Calculated properties

Experimentally, ZnF2 (P42/mnm) has a volume of 11.56 Å³/atom (diffraction). With PBE+D4, we obtain for tetragonal zinc(II) fluoride a volume of 12.1 Å³ per atom.
Calculations on BaSr<sub>2</sub>O<sub>3</sub> (space group P-3m1) (uniaxially strained by -3% along [0001]) with SevenNet-l3i5 (machine-learned potential) yield a lowest optical phonon at the zone centre (negative if imaginary) of 69.58 cm⁻¹.
In the lab, TaTe4 (P4/mcc) shows a = 6.51, c = 6.81 Å (powder X-ray diffraction). With DFT (PBEsol), we obtain for tantalum tetratelluride (space group P4/mcc) a density of 7.978 g/cm³, a mean distance to the nearest neighbour of 2.866 Å, a lattice constant a of 6.514 Å, a lattice constant c of 6.783 Å and a mean distance from the Ta site to its 8 nearest neighbours of 2.866 Å.
Calculations on Y<sub>2</sub>Re<sub>4</sub>SiGeC<sub>2</sub> (space group Amm2) (biaxially strained by -2.4% in the (001) plane) with DFT (r2SCAN) yield a volume of 15.4 Å³ per atom.